First-principles data

PET-OMat-S+D3(BJ) (machine-learned potential) run on C₁₈H₂₂Al₂O₄Se₂ [P1̄] finished: V/N = 10.6 A^3/atom; vs expt.: volume = 11.39 Å³/atom (163 K, diffraction)
GGA-PBEsol run on Cs₂LiFeC₆N₆ [Fm3̄m] finished: V/N = 17.8 A^3/atom; vs expt.: volume = 18.46 Å³/atom (diffraction)
GGA-PBEsol run on copper(II) tantalate (CuTa₂O₆) [P4₂/mnm], -3% [110] uniaxial strain finished: V/N = 11.2 A^3/atom
SOGGA11 run on ordered Sn₀.₂Ge₀.₈Se [Immm] finished: V/N = 21.7 A^3/atom
MEAM (force field) run on body-centered cubic vanadium, (111) biaxial strain, ε = -1% finished: V/N = 13.8 A^3/atom; vs expt.: unstrained V (Im-3m): volume = 13.83 Å³/atom (diffraction)
GGA-PBEsol run on TiCu2Al [Fm-3m], -1.2% biaxial strain in the (111) plane finished: V/N = 13.1 A^3/atom; vs expt.: unstrained TiCu2Al (Fm-3m): volume = 13.66 Å³/atom (diffraction)
PET-OMat-S+D3(BJ) (machine-learned potential) run on C4H5F3O3 [P-1], at 6 GPa finished: V/N = 7.9 A^3/atom; vs expt.: C4H5F3O3 (P-1) at ambient pressure: volume = 9.98 Å³/atom (100 K, diffraction)
GGA-PBEsol run on FePbGe [Pbcm] finished: V/N = 17.5 A^3/atom